YHf2Rh3 (space group P4/mmm); HSEsol; bulk modulus B 161 GPa
tetragonal Rb$_3$AuI$_2$ (space group I4/mmm, no. 139); AM05; atomic volume 50 Å^3/atom
monoclinic ordered Hf$_{0.25}$Zr$_{0.75}$Pb$_2$ (space group Cm, no. 8); DFT (PBEsol); bulk modulus B 81 GPa
Fr2KAsH2F4 (space group I4/mmm); DFT (PBEsol); electron band mass 0.74 mₑ
orthorhombic CsNO$_3$ (space group Pmmn, no. 59), (100)-plane biaxial strain: +2%, cell clamped out of plane; r2SCAN meta-GGA; mean nearest-neighbour distance 1.652 angstrom; shortest center-to-vertex distance in the N coordination polyhedron 1.255 angstrom; distance from N to its farthest first-shell neighbor 1.258 angstrom
tetragonal AgFeS$_2$ (space group I$\bar{4}$, no. 82); HISS; calculated minimum direct band gap 2.617 eV; maximum atom-resolved spin moment 3.891 μB
tetragonal Cu$_2$InGaTe$_4$ (space group I$\bar{4}$, no. 82), (110)-plane biaxial strain: +2.25%; MACE-MPA-0 (machine-learned potential); atomic volume 31 Å^3/atom
Sr2OIBr (space group Ima2); WC; ΔH$_f$ -2.6 eV per atom
CdHg2SeTe2 (space group I-4m2); DFT-LDA; ΔH$_f$ -0.2 eV per atom
Zr₃SSeTe₄ (space group P3m1), +1% biaxial strain in the (0001) plane; rVV10 (remark: without LO-TO splitting); highest phonon wavenumber at q = 0 (without LO–TO splitting) 261 cm-1
W5Al (space group P4/mmm); DFT (PBEsol); softest optical mode frequency at q = 0 (negative if unstable) 71.08 cm-1
orthorhombic ScMoN$_3$ (space group Ama2, no. 40); PET-MAD-S 1.6 (machine-learned potential); bulk modulus B 141 GPa
tetragonal Hf$_4$ZrRh (space group P4/mmm, no. 123); r2SCAN+SOC; density of states within about 0.2 eV of the Fermi energy 0.946 states/eV per atom
orthorhombic TeO$_2$ (space group Fdd2, no. 43); HSE06 hybrid DFT; calculated minimum direct band gap 5.181 eV [expt.: TeO2 (alpha-TeO2 (paratellurite), P41212): smallest direct gap 3.79 eV (powder, diffuse reflectance spectroscopy)]
chalcopyrite ZnGeAs2 (space group I-42d); PET-OMAD-S+D3(BJ) (machine-learned potential); softest optical mode frequency at q = 0 (negative if unstable) 62.96 cm-1
hexagonal Zr$_3$PdAl$_3$Ge$_2$ (space group P$\bar{6}$2m, no. 189); DFT (PBEsol); length of lattice vector a 6.765 angstrom; cell parameter along the c axis 3.889 angstrom; ρ 6.531 g/cm³; mean nearest-neighbour distance 2.650 angstrom